ZrMoC2 (zirconium molybdenum carbide) (P4/mmm), (001)-plane biaxial strain: +1.5%, cell clamped out of plane
functional: MS2
electronic density of states near the Fermi level (within about 0.2 eV): 0.435 states/eV per atom
Fermi-surface average of v_F: 6.195 10⁵ m/s

CdZnTe2 (cadmium zinc telluride) (Cm), +1.5% (001) biaxial strain
functional: DFT (PBEsol)
effective mass of electrons: 0.07 m0

MgZnGa4O8 (magnesium zinc gallium oxide) (F-43m)
functional: mBJ
remark: doubtful
direction-averaged hole mass m_h (harmonic mean): 1.528 m0

TaMo5N6 (tantalum molybdenum nitride) (C2/m), +1% (001) biaxial strain
functional: DFT-LDA
a: 14.82 angstrom
b-axis length: 2.858 angstrom
cell length c: 5.605 angstrom
mass per unit volume: 10.42 g cm⁻³
⟨d_NN⟩: 2.152 angstrom
d_min(N–first shell): 2.143 angstrom

LiHgP (F-43m), +3% biaxial strain in the (111) plane
functional: DFT (PBE)
a: 6.251 angstrom
mass per unit volume: 6.495 g cm⁻³
⟨d_NN⟩: 2.648 angstrom
d_min(Hg–first shell): 2.656 angstrom
largest Hg–ligand distance in the first coordination shell: 2.724 angstrom
strain along the (111) plane normal: -1.634 %

o-hafnium(IV) oxide (Pca21)
functional: DFT (PBE)
V/N: 11.4 Å^3/atom
experimental value: HfO2 (P21/c): volume 11.53 Å³/atom (diffraction)

InAl2P3 (indium aluminum phosphide) (P3m1), -3.6% (0001) biaxial strain
functional: DFT (PBEsol)
remark: without LO-TO splitting
highest-frequency Γ mode without LO–TO splitting: 454 cm^-1

Fe-Pt-Ni compound FePt3Ni2 (Pmmm), +1% (001) biaxial strain
functional: PET-OMat-S (machine-learned potential)
E_strain: 3.016 meV per atom
avg. in-plane stress (+ = tension): 3.537 GPa

GaB2N2As (P3m1), in the GaB2N2P lattice
functional: DFT-LDA
⟨d_NN⟩: 1.627 angstrom
average distance from the As site to its 3 nearest neighbors: 1.920 angstrom

HfNb5N6 (hafnium niobium nitride) (R32)
functional: PET-MAD-S 1.6 (machine-learned potential)
Voigt–Reuss–Hill shear modulus: 181.1 GPa
E_VRH: 431.7 GPa
c11: 473.9 GPa
c12: 150.7 GPa
c13: 73.00 GPa
c33: 560.2 GPa

LiCuS (lithium copper sulfide) (F-43m), P = 4 GPa
functional: r2SCAN+D3(BJ)
V/N: 13.1 Å^3/atom

Mn2STe (R-3m), -2.4% uniaxial strain along [0001]
functional: DFT (PBEsol)
V/N: 17.7 Å^3/atom

Mo3S5Te, 2D sheet, biaxially strained in plane by +2%
functional: DFT (PBEsol)
direction-averaged hole mass m_h (harmonic mean): 3.061 m0
E_strain: 10.63 meV per atom
mean normal membrane stress (tension positive): 2.928 N/m

Ti-Ta-Nb-Co compound TiTaNbCo9 (Amm2), uniaxial [100] strain of -2%
functional: DFT (PBE)
a: 3.547 angstrom
b-axis length: 5.139 angstrom
cell length c: 15.42 angstrom
⟨d_NN⟩: 2.533 angstrom
d_min(Co–first shell): 2.521 angstrom
largest Co–ligand distance in the first coordination shell: 2.604 angstrom

Hg2GeSe4 (I-4), +1.5% biaxial strain in the (100) plane, other dimensions held
functional: CHGNet 0.3.0+D3(BJ) (machine-learned potential)
E_strain: 2.472 meV per atom
avg. in-plane stress (+ = tension): 0.899 GPa

GaAl5P6 (gallium aluminum phosphide) (Pm)
functional: GFN1-xTB (tight binding)
V/N: 21.6 Å^3/atom